* trigonal Al8Se7S (P3m1): PBE+D3(BJ) hole conductivity effective mass (directional harmonic mean) 0.436 mₑ
* tetragonal Ti2NiRu (P4/mmm), under 6 GPa: revPBE volume 13.9 A^3/atom
* monoclinic NbTa3Se10 (Pm): GGA-PBEsol ΔHf -0.38 eV/atom
* cubic yttrium trialuminide (Pm-3m), constrained to the YPt3 lattice: GGA-PBEsol nearest-neighbor distance averaged over all atoms 2.873 angstrom, mean distance between the aluminum site and the 12 closest atoms 2.873 angstrom
* tetragonal MoWO6 (P4212): r²SCAN (remark: doubtful: it includes the strain energy of another functional's geometry) ΔHf -2.18 eV/atom
* trigonal Zr2HfY (P3m1): MACE-MPA-0 (machine-learned potential) volume 24.9 A^3/atom
* cubic MoIn (Pm-3m): vdW-DF-cx B0 162 GPa
* hexagonal ReSTe (P-6m2): DFT-LDA (remark: doubtful: it includes the strain energy of another functional's geometry) ΔHf -0.09 eV/atom
* Bi2Te2Se, two-dimensional (2D) nanosheet, +3% in-plane biaxial strain: HSE06@PBE computed bandgap energy 1.26 eV
* trigonal Cd2SSe (P3m1), under uniaxial strain of +3% in the [0001] direction: PBE+D3(BJ) computed minimum direct energy gap 0.627 eV
* CuZr (Cm), +1.5% biaxial strain in the (010) plane: revPBE D(E) averaged from about 0.2 eV below to about 0.2 eV above EF 0.997 states/eV per atom
* tetragonal MgZn (P4/mmm): WC volume 17.1 A^3/atom
* trigonal Cr2SSe (P3m1), constrained to the Mn2SSe lattice: GGA-PBEsol net magnetization 2.00 μB/atom
* monoclinic InYSc2O6 (Cm): DFT-LDA ΔHf -3.42 eV/atom
* rhombohedral InGa3Sb4 (R3m): PET-OMat-S (machine-learned potential) single-crystal elastic constant C44 21.19 GPa
* tetragonal AlNaTe2 (I4/mcm): PBE+D4 volume 27.8 A^3/atom
* trigonal GaInNAs (P3m1), -0.5% (11-20) biaxial strain: GGA-PBEsol D(E) averaged from about 0.2 eV below to about 0.2 eV above EF 0.106 states/eV per atom, E(ε) − E(0) 0.621 meV per atom, average in-plane stress (σxx + σyy)/2 (tensile > 0) -0.826 GPa
* tetragonal Al2AsP (P-4m2): HSE06@PBE computed minimum direct energy gap 2.141 eV
* rhombohedral BiSbSeTe2 (R3m): PET-MAD-S 1.6+D3(BJ) (machine-learned potential) volume 31.7 A^3/atom
* tetragonal Sn2Co2CuAg3 (P-4m2): PET-OMat-S (machine-learned potential) ΔHf 0.18 eV/atom
* trigonal Sn3CaBa2O9 (P-3m1): SevenNet-0 (machine-learned potential) ΔHf -2.19 eV/atom
* antifluorite K2Se (Fm-3m): PBEsol0 computed minimum direct energy gap 3.677 eV
* tetragonal hafnium oxide, under 20 GPa: LDA (VWN) computed bandgap energy 4.31 eV; vs experiment: HfO2 (monoclinic, P21/c) at ambient pressure: band gap = 6.0 eV (approximate)
* orthorhombic phosphorus pentasulfide (Fdd2): MACE-MPA-0 (machine-learned potential) (remark: doubtful: it relaxed to a cell whose proportions differ from the given one's by over 8%; without LO-TO splitting) highest optical phonon frequency at Γ 692 cm-1
* trigonal Ge3C (P3m1), +2.4% (10-10) biaxial strain: PET-OMAD-S (machine-learned potential) volume 17.3 A^3/atom
* orthorhombic SnSiO4 (Cmmm), -0.5% (010) biaxial strain: SevenNet-l3i5 (machine-learned potential) E(ε) − E(0) 1.067 meV per atom, average in-plane stress (σxx + σyy)/2 (tensile > 0) -3.412 GPa
* CoMnP (P-62m), -0.75% uniaxial strain along [1-100]: GGA-PBEsol D(E) averaged from about 0.2 eV below to about 0.2 eV above EF 0.615 states/eV per atom, spin polarisation of the electronic states near the Fermi level -19.62 %, max. atomic spin moment ms 2.609 μ_B, E(ε) − E(0) 0.596 meV per atom, uniaxial normal stress (compression negative) -2.163 GPa
* monoclinic Pb3MnSe2Te2 (Pm): r²SCAN (remark: not the ground state) mean distance between the manganese site and the 6 closest atoms 3.131 angstrom
* cubic barium hydride fluoride (F-43m): GGA-PBEsol (remark: doubtful) hole conductivity effective mass (directional harmonic mean) 4.211 mₑ
* monoclinic PbZr2Si3 (C2/m): PET-OMat-S (machine-learned potential) shear modulus (VRH average) 58.45 GPa, Young's modulus (Voigt–Reuss–Hill average) 147.6 GPa
* chalcopyrite CuInS2 (I-42d): PBEsol0 computed bandgap energy 1.72 eV; vs experiment: band gap = 1.5 eV (optical absorption and thermoreflectance)
* LiMgAs (P4/nmm): PET-OMat-S (machine-learned potential) B0 52 GPa